First-principles data

Compound & Symmetry & Case & experiment & Functional & Remark & Result \\
\hline
Mg$_2$Zn$_3$Al$_2$ & C2/m & (010) face, 10.2 Å thick & - & DFT-HSE06 & - & work function 4.2 eV \\
Si & P2$_1$/m & - & Si (diamond cubic, Fd-3m): band gap = 1.1 eV & TASK & - & calculated band gap 0.6 eV \\
SmZn$_2$Al$_2$ & I4/mmm & (100) face, 4.1 Å thick & - & DFT-PBEsol & not the ground state & mean distance to the nearest neighbour 2.615 Å; distance between the film's outermost nuclei 2.311 Å; shortest distance between two atoms 2.453 Å \\
Zr$_3$NbPd$_2$ & - & (110) thin film, film thickness ~10 Å, {110}-oriented with respect to the parent cubic axes, Pt in place of the outermost Pd & - & MS-B86bl & - & work function 3.8 eV \\